DFT results

| formula | symmetry | case | method | remark | result | measured |
|---|---|---|---|---|---|---|
| alpha-sodium disulfide | - | - | PBE+D3 | - | calculated band gap 0.82 eV | - |
| barium strontium zirconium oxide BaSrZr₂O₆ | P4/mmm | - | PBE0 | - | calculated band gap 5.47 eV | - |
| ordered Sn₁.₅Ge₀.₅C | I4̄m2 | - | DFT (PBE) | - | density of states within about 0.2 eV of the Fermi level 0.125 states/eV per atom | - |
| platinum palladium nickel silicide Pt₃Pd₂Ni₃Si₄ | Pm | - | DFT (r2SCAN) | - | density of states within about 0.4 eV of the Fermi level 0.194 states/eV per atom | - |
| Ge₈S₃Se₂Te₃ | C2/m | at 3 GPa | DFT (PBEsol) | doubtful: the gap is so narrow that the bands may be crossed or inverted | calculated smallest direct gap 0.072 eV | - |
| MoN (molybdenum mononitride) | P6₃/mmc | +2% biaxial strain in the (0001) plane | DFT (PBEsol) | - | volume 10.1 Å³/atom | unstrained MoN (P63mc): volume 10.01 Å³/atom (diffraction) |
| Ga5AlBi6 | Cm | - | DFT (PBE) | - | density 6.734 g/cm³; mean distance to the nearest neighbour 2.786 Å; lattice constant a 16.88 Å; lattice constant b 4.561 Å; lattice constant c 10.85 Å; β of the conventional cell 105.8 ° | - |
| Pb₃SiSe | P3m1 | - | PET-OMat-S (machine-learned potential) | without LO-TO splitting | highest zone-center phonon 212 cm-1 | - |
| ω-tantalum | - | - | DFT (r2SCAN) | - | density of states within about 0.2 eV of the Fermi level 0.974 states/eV per atom; mean Fermi velocity 4.940 10⁵ m/s | - |
| cubic perovskite strontium stannate | - | - | HSE06@PBE | - | calculated band gap 2.70 eV | SrSnO3 (Pnma): optical gap 3.88 eV (298 K, direct allowed, undoped sample, UV-visible absorption) |
| MnO₂ (manganese dioxide) | Pa3̄ | no spin | rSCAN | doubtful: it includes the strain energy of another functional's geometry | energy relative to the ferromagnetic start 1486 meV per Mn atom | - |
| titanium nickel silicide Ti₃NiSi₄ | Pmm2 | at 8 GPa | DFT (PBE) | - | calculated band gap 0.00 eV | - |